formula & symmetry & case & theory & remark & result & observed \\
\hline
Hg$_{3}$S$_{2}$Te & P3m1 & - & SevenNet-0 (machine-learned potential) & - & bulk modulus K 40 GPa & - \\
Y$_{2}$Sc$_{4}$AlN$_{7}$ & R3m & - & LAK & - & m$_{h}$* (harmonic average over directions) 0.436 m0 & - \\
Ge$_{8}$SSe$_{3}$Te$_{4}$ & Pm & - & GLLB-SC & - & m$_{h}$* (harmonic average over directions) 0.266 m0 & - \\
Mg$_{6}$ZnSn & P4/mmm & - & SevenNet-0 (machine-learned potential) & - & V/N 21.6 Å3/atom & - \\
ordered InSe$_{0.5}$S$_{0.5}$ & R3m & +1.5% biaxial strain parallel to (0001) & optB88-vdW & - & min. optical phonon freq. at Γ (imag. as negative) 40.74 cm^-1 & - \\
ZrSiC2 & P3m1 & P3m1 order with 25% unlike pairs & MACE-MPA-0 (machine-learned potential) & - & V/N 13.4 Å3/atom & - \\
ordered Nb$_{0.75}$Ta$_{0.25}$O$_{2}$ & Cmmm & - & r²SCAN & - & density of states within about 0.4 eV of the Fermi energy 0.341 states/eV per atom & - \\
B2 RuAl & Pm-3m & -1.2% biaxial strain in the (001) plane & MACE-MPA-0 (machine-learned potential) & - & V/N 13.4 Å3/atom & unstrained RuAl (Pm-3m): volume 13.39 Å³/atom (diffraction) \\
Ba$_{2}$InTaO$_{6}$ & P4/mmm & -1% biaxial strain parallel to (110) & GGA-PBEsol & - & lattice strain Δd/d$_{0}$ of the (110) planes 0.693 % & - \\
MoSeTe & P-6m2 & +0.75% biaxial strain parallel to (0001) & HSE & - & theoretical lowest direct band-gap energy E$_{dir}$ 1.442 eV & - \\
ZrAs & P6$_{3}$/mmc & wurtzite starting geometry & GGA-PBEsol & - & density of states within about 0.2 eV of the Fermi energy 0.705 states/eV per atom; Fermi-surface average of v$_{F}$ 4.381 10⁵ m/s; relative energy vs. the P63/mmc polymorph 372.4 meV atom⁻¹ & - \\
VW$_{2}$CN$_{2}$ & P3m1 & - & PET-MAD-S 1.6 (machine-learned potential) & - & bulk modulus K 304 GPa & - \\
ordered Sn$_{0.5}$Si$_{0.5}$O$_{2}$ & P2 & uniaxial strain ∥ [010]: +1.5%, transverse dimensions constant & GGA-PBE & doubtful & m$_{h}$* (harmonic average over directions) 5.545 m0 & - \\
cubic ZrB & - & - & GGA-PBE & - & density 5.742 g/cm^3; mean nearest-neighbor separation 2.453 Å; a-axis lattice constant 4.905 Å; average of the 6 shortest interatomic distances from the B site 2.453 Å & density 6.7 g/cm³ (NaCl type, X-ray), a = 4.7 Å (fcc) \\
BiAlO3 & R-3 & - & GGA-PBE & - & E$_{form}$ -2.09 eV per atom & - \\
AgAuF4 & I4/mcm & - & GGA-PBE & - & E$_{form}$ -1.11 eV per atom & - \\